First-principles data

Within HSE06, WInO₄ in Cmmm, No. 65 (-2% uniaxial deformation along [010]) is found to have a theoretical band gap of 0.00 eV.

Within PET-OMAD-S (machine-learned potential), Zr₄Rh₄SbAs₃ in P4̄3m, No. 215 (-1.5% uniaxial deformation along [001]) is found to have a volume of 18.8 Å³/atom.

SrMg₂NiF₈ in P2/m, No. 10 was studied in MACE-MPA-0 (machine-learned potential), where its volume equals 13.4 Å³/atom.

Within HSE06, CdGeI4 in C2/m (at 2 GPa) is found to have a theoretical band gap of 2.51 eV.

La₂PtSb₂ in P6₃/mmc, No. 194 was studied in PBEsol (remark: doubtful: the average over energy may be far from the value at the Fermi level itself, and can even change the other way), where its density of states within about 0.2 eV of the Fermi level equals 0.182 states/eV per atom.

fcc Cu was studied in PBEsol, where its density of states within about 0.2 eV of the Fermi level equals 0.298 states/eV per atom, its mean Fermi velocity equals 10.94 10⁵ m/s, its shear modulus (Hill average) equals 58.56 GPa, its Young's modulus (Hill average) equals 157.2 GPa, its elastic constant C11 equals 205.7 GPa and its elastic constant C12 equals 146.1 GPa. Experimentally, it has a shear modulus of 48.3 GPa (293 K, 99.9% purity), a Young's modulus of 129.8 GPa (isotropic), a C11 of 168.4 GPa (single crystal, 300 K) and a C12 of 121.4 GPa (fcc).

Within r2SCAN, Sr₂Au₂PAs in P6̄m2, No. 187 (+1.2% uniaxial deformation along [112̄0]) is found to have a volume of 24.1 Å³/atom.

LaAlTa₂O₈ in I4̄, No. 82 was studied in HSE06, where its theoretical band gap equals 4.65 eV.

Fe₃PtNi₂ in P3m1, No. 156 was studied in LDA, where its density of states within about 0.2 eV of the Fermi level equals 1.459 states/eV per atom, its spin polarisation near the Fermi level equals -41.18 %, its largest spin moment on one atom equals 2.566 μB and its orbital moment of the most magnetic element equals 0.076 μB.

Ge₂S₃H₂ in R3̄, No. 148 (4.5 GPa) was studied in RS-DDH, where its theoretical smallest direct gap equals 3.476 eV.

Within r2SCAN, Tl₂LiMnH₆ in P3̄m1, No. 164 is found to have a volume of 12.9 Å³/atom.

RbPrSe₂ in R3̄m, No. 166 ((101̄0) plane strained biaxially by +0.8%) was studied in PBEsol, where its volume equals 32.0 Å³/atom. Experiment gives unstrained RbPrSe2 (R-3m) a volume of 32.34 Å³/atom (153 K, diffraction).

Y2SiCrO8 in I-4 (at 6 GPa) was studied in r2SCAN, where its change in volume equals -3.346 %.

Within r2SCAN+rVV10, Bi₄SSeTe₄ in R3m, No. 160 is found to have a theoretical smallest direct gap of 0.310 eV.

Within rVV10, TiSnS₂Se₂ in Cm, No. 8 is found to have a bulk modulus of 33 GPa.

Ca3SnF2 in Cmcm was studied in HSE06, where its theoretical band gap equals 1.47 eV.